First-principles data

CdPtW in P4/nmm, #129, -3% isotropic strain within the (001) plane by DFT-r2SCAN => volume 16.3 Å³/atom
Ru2Mo3Cr in R-3m, #166 by TM => volume 14.6 Å³/atom
Pt8NiPd in P4/m, -1.6% biaxial strain in the (001) plane by DFT-HSE06 (remark: doubtful) => volume 14.8 Å³/atom
MgLuScIn in F-43m by PET-OMAD-S (machine-learned potential) => volume 23.0 Å³/atom
ordered YSb0.75As0.25 in Pm-3m, #221 by DFT-PBEsol => volume 27.4 Å³/atom
ordered Cs0.25Rb0.5K0.25I in Cmmm, #65 by DFT (LDA) => volume 44.1 Å³/atom
In2Ir2Sr in I4/mmm, #139 by DFT-PBEsol => volume 22.0 Å³/atom
ordered Hf0.5Ti1.5Zn in P-3m1, #164 by DFT-PBEsol => volume 16.3 Å³/atom
beta-vanadium pentoxide, +1.2% isotropic strain within the (001) plane by PET-OMAD-S+D3(BJ) (machine-learned potential) => volume 11.1 Å³/atom; vs experiment: unstrained V2O5 (Pmmn): volume 12.91 Å³/atom (diffraction)
AgPN2 in I-42d, #122, at a pressure of 16 GPa by MS0 => volume 10.2 Å³/atom
ordered ZnS0.25Se0.75 in P3m1, #156, -0.5% isotropic strain within the (0001) plane by DFT-PBEsol => volume 21.4 Å³/atom
KLaTe2 in R-3m by rev-vdW-DF2 => volume 38.3 Å³/atom; vs experiment: volume 38.36 Å³/atom (diffraction)
Hf2V2CN3 in P4/mmm by SevenNet-0 (machine-learned potential) => volume 10.5 Å³/atom
Li2CdSiSe4 in I-4, -2.4% uniaxial strain along [100] by DFT-HSE06 => volume 24.2 Å³/atom
SrAg5 in F-43m, at 1.5 GPa by r2SCAN+D3(BJ)+SOC => volume 19.9 Å³/atom; vs experiment: SrAg5 (P6/mmm) at ambient pressure: volume 21.47 Å³/atom (diffraction)
wurtzite boron phosphide, [0001] axis strained uniaxially by -1.2% by DFT-r2SCAN => volume 11.5 Å³/atom; vs experiment: unstrained BP (F-43m): volume 11.68 Å³/atom (diffraction)
ε-molybdenum trioxide, +4.5% isotropic strain within the (001) plane by r2SCAN+rVV10 => volume 12.7 Å³/atom; vs experiment: unstrained MoO3 (Pnma): volume 12.69 Å³/atom (diffraction)
GeN in Pnnm, #58 by DFT-PBEsol => volume 14.7 Å³/atom
8H-zinc sulfide in P6_3mc, #186, at a pressure of 12 GPa by DFT-PBEsol => volume 17.1 Å³/atom; vs experiment: ZnS (8-layer polytype, P63mc) at ambient pressure: volume 19.71 Å³/atom (diffraction)
AlIn4N2Sb3 in R3m, #160 by HSE12s => volume 24.9 Å³/atom
CuNbSe2 in P6_3mc, #186 by DFT-r2SCAN => volume 18.9 Å³/atom
Al2In2N3Sb in Pm, #6, +1.5% isotropic strain within the (100) plane by PET-OMat-S (machine-learned potential) => volume 17.4 Å³/atom
SrZnO2 in P3121 by DFT-r2SCAN => volume 15.2 Å³/atom; vs experiment: SrZnO2 (Pnma): volume 13.90 Å³/atom (diffraction)
SnZn3Te4 in I-42m, #121 by DFT (LDA) => volume 30.2 Å³/atom